| Formula | Space group | Case | Method | Remark | Result | observed |
|---|---|---|---|---|---|---|
| Ir2ZnGe | P4/mmm | - | r2SCAN+SOC | doubtful | Fermi velocity averaged over the Fermi surface 3.151 10⁵ m/s | - |
| orthorhombic SiS2 | - | - | rev-vdW-DF2 | - | volume 24.1 Å³ per atom | volume = 24.96 Å³/atom (diffraction) |
| CdAsO2Cl | P21/m | on the lattice of CdSbO2Cl | PBEsol | - | calculated bandgap 2.35 eV | - |
| B2 IrAl | Pm-3m | +2.25% biaxial strain in the (110) plane | WC | - | DOS within ~0.2 eV of E_F 0.326 states/eV per atom; Fermi velocity averaged over the Fermi surface 3.558 10⁵ m/s; strain energy per atom 16.43 meV atom⁻¹; average in-plane normal stress (+ tensile, − compressive) 8.301 GPa | - |
| Heusler MnCo2Si | Fm-3m, no. 225 | +1.5% biaxial strain parallel to (110) | v2-sregTM | - | DOS within ~0.2 eV of E_F 0.319 states/eV per atom; Fermi velocity averaged over the Fermi surface 4.934 10⁵ m/s; spin polarisation in the vicinity of the Fermi level 99.95 %; highest spin magnetic moment among all atomic sites 2.991 Bohr magnetons | unstrained MnCo2Si (L21, Fm-3m): ordered moment = 3.6 μB (for Mn) |
| Na2ZnHfSeS3 | Cm, no. 8 | - | MS-B86bl | - | hole effective mass (harmonic mean over directions) 1.441 mₑ | - |
| ScCoAgZn | Imm2, no. 44 | - | PBEsol | - | calculated bandgap 0.00 eV | - |
| YFI2 | P63/mmc | - | r2SCAN+D3(BJ) | - | m_e* 0.75 mₑ | - |
| Sn3Si6C | Imm2, no. 44 | +2% biaxial strain parallel to (001) | HSE06 | - | volume 22.2 Å³ per atom | - |
| CuSeO3 | P-1, no. 2 | at a pressure of 6 GPa | PBEsol+DMFT | not the ground state | calculated bandgap 3.40 eV | CuSeO3 (phase not stated) at ambient pressure: band gap = 3.9 eV |
| BaTeF6 | C2/m | on the lattice of SrTeF6 | r²SCAN | - | lowest zone-center optical phonon frequency (negative if imaginary) -107.3 1/cm; zero-frequency electronic refractive index (directional average) 1.469 | - |
| LiZn2GaPb | I-4m2, no. 119 | - | AM05 | - | ΔH_f 0.10 eV/atom | - |
| Ac4N2Se3 | C2/m, no. 12 | lattice parameters set to Ac4N2S3 values | r²SCAN | - | calculated min. direct gap 1.683 eV | - |
| AuGaTe2 | I-42d, no. 122 | - | SOGGA11 | without LO-TO splitting | highest-frequency Γ mode without LO–TO splitting 193 1/cm | - |
| Li2ScO6I | R-3, no. 148 | at a pressure of 8 GPa | r²SCAN | - | length of lattice vector a 5.014 Å; c-axis length 13.78 Å; density 4.678 g/cm³; mean NN distance 1.888 Å; mean Sc-site bond distance (CN = 6) 2.070 Å | - |
| VRu2 | Immm, no. 71 | -1.6% biaxial strain parallel to (100) | OFR2 | - | DOS within ~0.2 eV of E_F 1.351 states/eV per atom; Fermi velocity averaged over the Fermi surface 3.397 10⁵ m/s; strain energy per atom 10.06 meV atom⁻¹; average in-plane normal stress (+ tensile, − compressive) -7.369 GPa | - |